r2SCAN+U predicts that the (110) facet of Ni(BF₄)F [C2/c] (terminated by F over B, F and F) has an outer atoms move out from slab middle (F) of -0.09 Å.
HSE06 hybrid DFT gives a random solid solution of CaVₓTi₁₋ₓO₃ (x = 0.5) [Pnma] a calculated band gap of 2.04 eV.
r2SCAN meta-GGA gives the (213̄0) facet of VS [P6₃/mmc] (terminated by S over 2 V, S and S) an outer atoms move out from slab middle (S) of -0.03 Å.
r2SCAN meta-GGA gives Zn₄V₂O₉ [P2₁] a volume of 12.0 Å³ per atom. Experiment gives it a volume of 12.17 Å³/atom (diffraction).
r2SCAN meta-GGA predicts that a small electron polaron in RuMo₂Se₄ [P1̄] (remark: no self-trapped carrier was found) has a trapping energy of 0.00 eV.
r2SCAN+rVV10 with HSE06 band edges gives In on Ag's site in Ag2InAlTe4 [I-4] (site 2a at 0 0 0) a unpaired electrons (charge +2) of 0.00, a unpaired electrons (charge +1) of 1 and a unpaired electrons (charge 0) of 0.00.
r2SCAN meta-GGA gives the (100) facet of ScRhAu₂ [P4/mmm] (terminated by RhAu over ScAu) a work function of 4.85 eV.
r2SCAN meta-GGA predicts that the (131) facet of TiNb₂C₃ [C2/m] (terminated by TiNb₂C₃ over TiNb₂C₃) has a work function of 3.62 eV.
HSE06 hybrid DFT predicts that the (010) facet of Ge₃O₄ [Pbam] (terminated by Ge over O and O, from the bulk band edges) has an electron affinity of 3.17 eV.
r2SCAN meta-GGA gives a random solid solution of (CoₓRh₁₋ₓ)₂MnAl (x = 0.75) [Fm3̄m] a mean sizes of spin moments in atomic spheres (Co) of 0.99 μB, a mean sizes of spin moments in atomic spheres (Rh) of 0.13 μB, a mean sizes of spin moments in atomic spheres (Mn) of 3.08 μB and a mean sizes of spin moments in atomic spheres (Al) of 0.09 μB.
r2SCAN meta-GGA gives Si on Hf's site next to a vacancy of Zr in HfZrO4 [Pc] (an ordered alloy) (remark: Si_Hf–v_Zr(-4) may not be converged; Si_Hf–v_Zr can rearrange into a lower defect; v_Zr can rearrange into a lower defect) a binding energy (positive if they attract) (Si_Hf(0) + v_Zr(-4) → Si_Hf–v_Zr(-4)) of 1.70 eV.
r2SCAN with HSE06 band edges predicts that the Vac_Hf defect in Y₂Hf₂O₅Se₂ [I4/mmm] (in the growth that favours it most) (remark: further charges may be stable) has a formation energy with Fermi level at valence band top (charge -3) of 8.48 eV and a formation energy with Fermi level at valence band top (charge -4) of 9.36 eV.
r2SCAN meta-GGA gives diffusion of interstitial Co in corundum Al₂O₃ (q = +1, unpaired electrons: 2) (remark: this method missed its lab check) a migration barrier (within the (0 0 1) plane) of 3.02 eV.
r2SCAN with HSE06 band edges predicts that the S_Sb defect in monoclinic NaSbS₂ (remark: further charges may be stable) has a zero phonon line (electron capture at charge +1) of 1.40 eV, a relaxation energy (electron capture at charge +1) of 1.08 eV, a mean phonon energy (electron capture at charge +1) of 14 meV, a lower bound on the Huang Rhys factor (electron capture at charge +1) of 76.8 and a classical barrier to nonradiative capture (electron capture at charge +1) of 0.02 eV.
HSE06 hybrid DFT predicts that C₅H₃ClCuNS [P2₁/c] has a calculated layer band gap of 2.31 eV.
r2SCAN with HSE06 band edges gives the Vac_Bi defect in Mg₃BiN [Pm3̄m] a transition level above valence band (+3/+2) of 0.03 eV, a transition level below conduction band (+3/+2) of 1.23 eV, a transition level above valence band (+2/+1) of 0.43 eV, a transition level below conduction band (+2/+1) of 0.83 eV, a transition level above valence band (+1/0) of 1.26 eV and a transition level below conduction band (+1/0) of 0.00 eV.
HSE06 hybrid DFT predicts that the (100) facet of Ca₂Zr₃O₈ [C2/m] (terminated by Ca over 2 O, from the bulk band edges) has an electron affinity of -0.05 eV.
r2SCAN meta-GGA gives the Vac_O (q = 0) defect in Al₈SiO₁₄ [Pmc2₁] (site 2a at 0 0.34 0.96, O-rich) a defect formation energy of 5.90 eV.
r2SCAN with HSE06 band edges gives the C_O defect in tetragonal perovskite BaTiO₃ (site 2c at 0.5 0 0.52) (remark: By its imaginary polar vibration the perfect crystal would distort at 0 K, and these numbers are for the undistorted form) an emission width at 300 K (hole capture at charge -2) of 0.59 eV.
r2SCAN meta-GGA gives Vac_O–Y_Zr in zircon-type ZrSiO₄ a transition level above valence band (+1/-1) of 2.76 eV.
r2SCAN meta-GGA predicts that As_Ge–Al_Ge in rutile GeO₂ (remark: at or just beyond a band edge in HSE06) has a transition level above valence band (0/-2) of 3.05 eV.
r2SCAN with HSE06 band edges gives the Mo_As defect in NASICON-type NaHf₂(AsO₄)₃ a zero phonon line (hole capture at charge 0) of 4.11 eV, a relaxation energy (hole capture at charge 0) of 1.46 eV, a mean phonon energy (hole capture at charge 0) of 86 meV, a lower bound on the Huang Rhys factor (hole capture at charge 0) of 16.9, a classical barrier to nonradiative capture (hole capture at charge 0) of 1.21 eV and an emission peak if radiative (hole capture at charge 0) of 2.65 eV.
HSE06 hybrid DFT gives Fᵢ–Sn_Ge in zinc-blende SiGe (an ordered alloy) (remark: Sn_Ge(0) can rearrange into a lower defect; F_i can rearrange into a lower defect) a binding energy (positive if they attract) (Fermi level at mid-gap) of 0.04 eV and a binding energy (positive if they attract) (Fermi level at the conduction band's bottom) of 0.04 eV.
DD-RSH-CAM gives the Vac_Zn defect in BaLa₂ZnO₅ [I4/mcm] a transition level above valence band (0/-2) of 1.94 eV and a transition level below conduction band (0/-2) of 3.85 eV.
r2SCAN with HSE06 band edges gives Sc vacancy in Ag2ScInO4 [P-3m1] (remark: further charges may be stable) a transition level above valence band (+1/-1) of 0.23 eV, a transition level below conduction band (+1/-1) of 1.95 eV, a transition level above valence band (-2/-3) of 1.32 eV and a transition level below conduction band (-2/-3) of 0.85 eV.
r2SCAN meta-GGA gives a dilute S solute in L12 FeNi3 [Pm-3m] (remark: it replaces Fe) a heat of solution at saturation of 1.75 eV, a change of volume of 0.9 Å³ per solute atom and a solute moment of 0.1 μB.
HSE06 hybrid DFT gives N on O's site next to interstitial Li in α-quartz SiO2 [P3221] (remark: the host may rearrange around N_O–Li_i(-2); some electrons of N_O–Li_i(-2) may be the host's own; shallow levels aren't counted) a lowest stable charge of -2 e.
r2SCAN meta-GGA gives a random solid solution of Bi₂O₂Te₀.₃₇₅Se₀.₆₂₅ [I4/mmm] a mixing energy of 6.1 meV/atom, an interaction parameter of 0.130 eV per shared site, a density of 9.35 g/cm³ and a volume above Vegard's law of 1.0 %.
r2SCAN meta-GGA gives the (11-1) surface of Cu2HgGeSeS3 [Cm] (ending in half a plane of Hg over S and Cu) a mean surface energy of 0.44 J/m² and a mean tensile surface stress averaged over directions of -0.4 N/m.
r2SCAN meta-GGA predicts that the (110) facet of Ba₂FeNi₂N₂ [Cmce] (terminated by BaNi over N) has a moment within spheres of topmost atoms (Ni) of 0.63 μB and a moment within spheres of topmost atoms (Fe) of 2.31 μB.
HSE06 hybrid DFT gives the (001) facet of KSb₂Se₄ [P1̄] (terminated by Sb over Se, from the bulk band edges) an ionization potential of 4.93 eV.
r2SCAN meta-GGA gives the (0001) facet of Ti₅Al₂C₃ [R3̄m] (terminated by Ti over C) a work function of 4.72 eV.